As measured, unstrained CsMnI3 (P63/mmc) has an ordered moment of 3.7 μB (powder, for Mn, neutron diffraction). According to hybrid DFT (HSE06), hexagonal cesium manganese iodide (space group P63/mmc) ((0001) biaxial strain, ε = +2%) has a computed direct gap Eg,dir of 3.973 eV and a maximum local spin moment of 4.520 μB. At the LAK level, monoclinic TiSiN2O (space group Cc) shows a computed direct gap Eg,dir of 3.025 eV. According to GW (G0W0@PBE), trigonal MgCdZnS3 (space group P3m1) has a computed direct gap Eg,dir of 2.758 eV. At the HSE06@PBE level, CdI2-type hafnium disulfide ((0001) biaxial strain, ε = -1%) shows a computed direct gap Eg,dir of 2.762 eV. According to DFT-PBE, trigonal K2NaCl3 (space group P-3m1) has a computed direct gap Eg,dir of 4.994 eV. In the lab, SnBr2 (Pnma) shows a band gap of 3.4 eV. According to PBE0@PBE, orthorhombic tin(II) bromide (space group Pnma) has a computed direct gap Eg,dir of 4.322 eV. At the PBE0 level, rhombohedral Cu3VSeS3 (space group R3m) (+2.25% biaxial strain in (0001), no Poisson relaxation) shows a computed direct gap Eg,dir of 3.111 eV. Experiment gives SiC (3C, F-43m) a smallest direct gap of 6.0 eV (298 K). According to vdW-DF-cx, 6H-silicon carbide (space group P63mc) (initial structure: P63mc) has a computed direct gap Eg,dir of 3.097 eV.